Simulation summary

Formula  Symmetry  measured  Method  Result
rutile TiO₂  P4₂/mnm  TiO2 (anatase, I41/amd): hole mass = 0.8 m_e (298 K)  a calculation of effective masses (r2SCAN on HSE06's structure, without spin-orbit coupling)  hole mass in the lightest direction 1.934 mₑ; hole mass in the heaviest direction 2.821 mₑ; holes' distance to the next band at their edge 0.46 eV
GaAlO₃  R3̄c  -  a calculation of effective masses (r2SCAN on HSE06's structure, without spin-orbit coupling)  hole mass in the lightest direction 0.49 mₑ; hole mass in the heaviest direction 8.02 mₑ; holes' distance to the next band at their edge 0.41 eV; electrons' least distance to the next band, among the states near their edge 4.33 eV; holes' least distance to the next band, among the states near their edge 0.26 eV
SrCdGeO4  I-4  -  a calculation of effective masses (r2SCAN on HSE06's structure, without spin-orbit coupling)  hole mass in the lightest direction 1.82 mₑ; hole mass in the heaviest direction 2.84 mₑ; holes' distance to the next band at their edge 0.82 eV; least vertical distance from the electrons' band to the next, near its edge, in r2SCAN 2.84 eV; holes' least distance to the next band, among the states near their edge 0.74 eV
ordered In₀.₅Ga₀.₅Te  Pm  -  a calculation of effective masses (r2SCAN on HSE06+D3's structure, without spin-orbit coupling)  hole mass in the lightest direction 0.09 mₑ; hole mass in the heaviest direction 0.80 mₑ; holes' distance to the next band at their edge 1.18 eV; electrons' least distance to the next band, among the states near their edge 0.02 eV; holes' least distance to the next band, among the states near their edge 1.08 eV; mean mass of the heavier carrier in r2SCAN 0.29 mₑ
NaAlSe₂  I4̄2d  -  a calculation of effective masses (r2SCAN on HSE06's structure, without spin-orbit coupling)  hole mass in the lightest direction 0.71 mₑ; hole mass in the heaviest direction 1.58 mₑ; holes' distance to the next band at their edge 0.37 eV; electrons' least distance to the next band, among the states near their edge 0.64 eV; least vertical distance from the holes' band to the next, near its edge, in r2SCAN 0.29 eV
Tl2Si2O7  C2/m  -  a calculation of effective masses (r2SCAN on HSE06's structure, without spin-orbit coupling)  hole mass in the lightest direction 0.99 mₑ; hole mass in the heaviest direction 6.61 mₑ; holes' distance to the next band at their edge 0.36 eV; electrons' least distance to the next band, among the states near their edge 2.76 eV; holes' least distance to the next band, among the states near their edge 0.26 eV
InSb₂Se₄Br  C2/m  -  a calculation of effective masses (r2SCAN on HSE06+D3's structure, without spin-orbit coupling)  hole mass in the lightest direction 0.38 mₑ; hole mass in the heaviest direction 2.02 mₑ; holes' distance to the next band at their edge 0.45 eV; electrons' least distance to the next band, among the states near their edge 0.17 eV; holes' least distance to the next band, among the states near their edge 0.18 eV
ZnGaSnP₃  Cc  -  a calculation of effective masses (r2SCAN on HSE06's structure, without spin-orbit coupling)  hole mass in the lightest direction 0.21 mₑ; hole mass in the heaviest direction 1.04 mₑ; holes' distance to the next band at their edge 0.04 eV; electrons' least distance to the next band, among the states near their edge 0.05 eV; holes' least distance to the next band, among the states near their edge 0.03 eV; mean mass of the heavier carrier in r2SCAN 0.41 mₑ
BaHI  P4/nmm  -  a calculation of effective masses (r2SCAN on HSE06+D3's structure, without spin-orbit coupling)  hole mass in the lightest direction 0.53 mₑ; hole mass in the heaviest direction 0.99 mₑ; holes' distance to the next band at their edge 1.10 eV; electrons' least distance to the next band, among the states near their edge 1.25 eV; holes' least distance to the next band, among the states near their edge 0.98 eV
3R-MoS₂  R3m  MoS2 (2H, P63/mmc): hole mass = 0.8 m_e (in the basal plane, 20 K, ARPES)  a calculation of effective masses (r2SCAN on HSE06+D3's structure, without spin-orbit coupling)  hole mass in the lightest direction 0.57 mₑ; hole mass in the heaviest direction 0.90 mₑ; holes' distance to the next band at their edge 2.51 eV; electrons' least distance to the next band, among the states near their edge 0.92 eV; holes' least distance to the next band, among the states near their edge 2.37 eV
CuAlSn₂P₄  I4̄2m  -  a calculation of effective masses (r2SCAN on HSE06's structure, without spin-orbit coupling)  hole mass in the lightest direction 0.50 mₑ; hole mass in the heaviest direction 0.53 mₑ; holes' distance to the next band at their edge 0.02 eV; electrons' least distance to the next band, among the states near their edge 1.46 eV; holes' least distance to the next band, among the states near their edge 0.00 eV; mean mass of the heavier carrier in r2SCAN 0.52 mₑ
Sc₂CBr₂  P3̄m1  -  a calculation of effective masses (r2SCAN on HSE06+D3's structure, without spin-orbit coupling)  hole mass in the lightest direction 0.73 mₑ; hole mass in the heaviest direction 6.81 mₑ; holes' distance to the next band at their edge 0.00 eV; electrons' least distance to the next band, among the states near their edge 3.02 eV; holes' least distance to the next band, among the states near their edge 0.00 eV
ordered SnSe₀.₅S₀.₅  Pmc2₁  -  a calculation of effective masses (r2SCAN on HSE06+D3's structure, without spin-orbit coupling)  hole mass in the lightest direction 0.18 mₑ; hole mass in the heaviest direction 1.20 mₑ; holes' distance to the next band at their edge 0.58 eV; electrons' least distance to the next band, among the states near their edge 0.61 eV; holes' least distance to the next band, among the states near their edge 0.25 eV
CdZnO2  I-42d  -  a calculation of effective masses (r2SCAN on HSE06's structure, without spin-orbit coupling)  hole mass in the lightest direction 1.62 mₑ; hole mass in the heaviest direction 1.62 mₑ; holes' distance to the next band at their edge 0.03 eV; electrons' least distance to the next band, among the states near their edge 4.90 eV; holes' least distance to the next band, among the states near their edge 0.00 eV; mean mass of the heavier carrier in r2SCAN 1.62 mₑ
Mg2NiH4  P41212  -  DFT-r2SCAN  hole mass in the lightest direction 0.46 mₑ; hole mass in the heaviest direction 2.47 mₑ; density-of-states mass of the holes 1.78 mₑ; holes' distance to the next band at their edge 0.78 eV; holes' least distance to the next band, among the states near their edge 0.60 eV; distance from the holes' edge to the other spin's 0.00 eV
Cs₂AgBiCl₆ double perovskite  -  -  a calculation of effective masses (r2SCAN on HSE06+D3's structure, without spin-orbit coupling)  hole mass in the lightest direction 0.46 mₑ; hole mass in the heaviest direction 0.46 mₑ; holes' distance to the next band at their edge 0.80 eV; electrons' least distance to the next band, among the states near their edge 1.79 eV; holes' least distance to the next band, among the states near their edge 0.70 eV
Ba2TaSbO6  R3  -  a calculation of effective masses (r2SCAN on HSE06's structure, without spin-orbit coupling)  hole mass in the lightest direction 0.75 mₑ; hole mass in the heaviest direction 1.01 mₑ; holes' distance to the next band at their edge 1.95 eV; electrons' least distance to the next band, among the states near their edge 0.24 eV; holes' least distance to the next band, among the states near their edge 1.80 eV
beta-Mg3As2  P-3m1  -  a calculation of effective masses (r2SCAN on HSE06's structure, without spin-orbit coupling)  hole mass in the lightest direction 0.13 mₑ; hole mass in the heaviest direction 1.35 mₑ; holes' distance to the next band at their edge 0.54 eV; electrons' least distance to the next band, among the states near their edge 0.57 eV; holes' least distance to the next band, among the states near their edge 0.45 eV
Ba₃Pb₅S₈  R3m  -  DFT-r2SCAN  hole mass in the lightest direction 0.29 mₑ; hole mass in the heaviest direction 0.31 mₑ; density-of-states mass of the holes 0.28 mₑ; holes' distance to the next band at their edge 1.27 eV; holes' least distance to the next band, among the states near their edge 0.99 eV; distance from the holes' edge to the other spin's 0.00 eV
LiCaBi  Pnma  -  a calculation of effective masses (r2SCAN on HSE06+D3's structure, without spin-orbit coupling)  hole mass in the lightest direction 0.10 mₑ; hole mass in the heaviest direction 0.62 mₑ; holes' distance to the next band at their edge 0.25 eV; electrons' least distance to the next band, among the states near their edge 0.00 eV; holes' least distance to the next band, among the states near their edge 0.20 eV; mean mass of the heavier carrier in r2SCAN 0.48 mₑ
BaTeO₃  R3m  -  a calculation of effective masses (r2SCAN on HSE06's structure, without spin-orbit coupling)  hole mass in the lightest direction 0.31 mₑ; hole mass in the heaviest direction 0.33 mₑ; holes' distance to the next band at their edge 2.44 eV; electrons' least distance to the next band, among the states near their edge 0.00 eV; holes' least distance to the next band, among the states near their edge 2.34 eV
HgCdI4  C2/m  -  a calculation of effective masses (r2SCAN on HSE06+D3's structure, without spin-orbit coupling)  hole mass in the lightest direction 0.84 mₑ; hole mass in the heaviest direction 1.92 mₑ; holes' distance to the next band at their edge 0.05 eV; electrons' least distance to the next band, among the states near their edge 1.23 eV; holes' least distance to the next band, among the states near their edge 0.00 eV; distance from the electrons' edge to the other spin's 0.00 eV
antifluorite Li₂Se  -  -  a calculation of effective masses (r2SCAN on HSE06's structure, without spin-orbit coupling)  hole mass in the lightest direction 1.01 mₑ; hole mass in the heaviest direction 1.01 mₑ; holes' distance to the next band at their edge 0.00 eV; electrons' least distance to the next band, among the states near their edge 3.28 eV; holes' least distance to the next band, among the states near their edge 0.00 eV
RbHS  P2₁/m  -  a calculation of effective masses (r2SCAN on HSE06's structure, without spin-orbit coupling)  hole mass in the lightest direction 1.52 mₑ; hole mass in the heaviest direction 3.48 mₑ; holes' distance to the next band at their edge 0.05 eV; electrons' least distance to the next band, among the states near their edge 0.60 eV; holes' least distance to the next band, among the states near their edge 0.01 eV